How well do first-principles methods describe MgTm (Pm-3m)?

Volume. Calculations give 27.71 Å³/atom with PBE+D3+U, 26.3 Å³/atom with PET-OMat-S (machine-learned potential), 27.85 Å³/atom with DFT-r2SCAN, 28.03 Å³/atom with r²SCAN-L, 27.56 Å³/atom with DFT-PBEsol, 26.48 Å³/atom with MACE-MPA-0 (machine-learned potential) and 28.85 Å³/atom with DFT-PBE. Measurements give 26.24 Å³/atom (diffraction), 25.47 Å³/atom (diffraction) and 26.35 Å³/atom (diffraction).

Lattice constant a. Calculations give 3.864 Å with DFT-PBE and 3.806 Å with DFT-PBEsol. Experiment gives 3.707 Å (diffraction), 3.749 Å (CsCl type) and 3.744 Å (CsCl type, 298 K).